cubic SrI₂ in Fm3̄m, #225, +3% equibiaxial strain in (001); r2SCAN meta-GGA; directional harmonic mean hole mass ⟨1/m_h*⟩⁻¹ 0.639 m_e; strain energy 12.87 meV atom⁻¹; mean in-plane stress (negative in compression) 1.543 GPa
PbGeC2 in P3m1; PET-MAD-S 1.6 (machine-learned potential); E_form 1.06 eV/atom
InTe in I4/mcm, +3% biaxial strain in the (001) plane; DFT (PBE) (remark: without LO-TO splitting); highest Γ-point phonon frequency 176 1/cm
monoclinic Ga₅InN₆ in Cm, #8; DFT (PBE); electron effective mass m* 0.12 m_e
rhombohedral NiO in R3̄m, #166, -1.2% uniaxial deformation along [0001]; DFT (PBEsol) (remark: doubtful: the k-points may have missed a band edge, or a crossing of bands); electron effective mass m* 0.91 m_e
rhombohedral AlGaLu₂O₆ in R3, #146; DFT (PBEsol); directional harmonic mean hole mass ⟨1/m_h*⟩⁻¹ 1.661 m_e; G_VRH 84.45 GPa; aggregate Young's modulus Y (VRH) 221.0 GPa; elastic stiffness c11 335.5 GPa; elastic stiffness c12 156.0 GPa; elastic stiffness c13 127.6 GPa
cubic AlFe in Pm3̄m, #221, under 7.5 GPa; MEAM (force field); volume per atom 11.8 Å³ per atom; vs experiment: AlFe (Pm-3m) at ambient pressure: volume = 12.32 Å³/atom (diffraction)
tetragonal Co₃Ru₃MoTi in P4̄m2, #115; MACE-MPA-0 (machine-learned potential); G_VRH 101.8 GPa; aggregate Young's modulus Y (VRH) 265.6 GPa; elastic stiffness c11 316.4 GPa; elastic stiffness c12 175.3 GPa; elastic stiffness c13 184.0 GPa; elastic stiffness c33 324.1 GPa
hexagonal SnS in P6₃mc, #186; DFT (PBEsol); volume per atom 29.5 Å³ per atom; vs experiment: SnS (Pnma): volume = 24.19 Å³/atom (diffraction)
BaSnS3 in P3m1; optB88-vdW; volume per atom 29.7 Å³ per atom
cubic BaNaF₃ in Pm3̄m, #221; r2SCAN meta-GGA; electron effective mass m* 0.64 m_e
orthorhombic SiGe in Imm2, #44; DFT (PBE); lowest ω_opt(Γ) (< 0 if imaginary) 88.75 1/cm
tetragonal TaTiO₄ in P4̄m2, #115; DFT (PBEsol); volume per atom 10.1 Å³ per atom
tetragonal AlInP₂ in P4̄m2, #115, +2.4% axial strain along [001] at fixed cross-section; DFT (PBEsol) (remark: without LO-TO splitting); highest Γ-point phonon frequency 397 1/cm
Li2BiNbO6 in Amm2, +1.5% uniaxial strain along [010]; DFT (PBEsol); strain energy 0.819 meV atom⁻¹; σ_uniaxial (tensile > 0) 1.139 GPa
Ti2HgO2 in P4mm; DFT (PBE); E_form -1.59 eV/atom
orthorhombic Ti₄ZrN₅ in Immm, #71, under 6 GPa; DFT (PBEsol); a-axis lattice constant 3.002 Å; unit-cell edge length b 4.266 Å; c lattice constant 15.06 Å; crystallographic density D_x 6.072 g/cc; average nearest-neighbour interatomic distance 2.095 Å; d_min(Ti–first shell) 2.080 Å
BaMgSeTe in R3m; PBE0@PBE; calculated minimum direct band gap 3.095 eV
monoclinic MoW₂Ta in P2/m, #10, +2% uniaxial deformation along [010]; EAM (force field); strain energy 6.585 meV atom⁻¹; σ_uniaxial (tensile > 0) 6.510 GPa
tetragonal Ti₂CaBaO₆ in P4/mmm, #123, +4.5% shear, axes [110] and [001]; DFT (PBEsol); directional harmonic mean hole mass ⟨1/m_h*⟩⁻¹ 1.152 m_e; strain energy 7.116 meV atom⁻¹; shear stress τ 4.305 GPa
monoclinic AlScGa₄N₆ in Cm, #8, -3.6% uniaxial deformation along [001]; r2SCAN meta-GGA; directional harmonic mean hole mass ⟨1/m_h*⟩⁻¹ 0.828 m_e; strain energy 10.80 meV atom⁻¹; σ_uniaxial (tensile > 0) -7.998 GPa
cubic GaBePt₂ in Fm3̄m, #225; DFT (PBEsol); calculated band gap 0.00 eV
PtPdS4, sheet, -3% biaxial strain in its plane; rev-vdW-DF2; VBM depth below vacuum 6.01 eV
cubic AlBiO₃; HSE06@PBE; calculated band gap 2.98 eV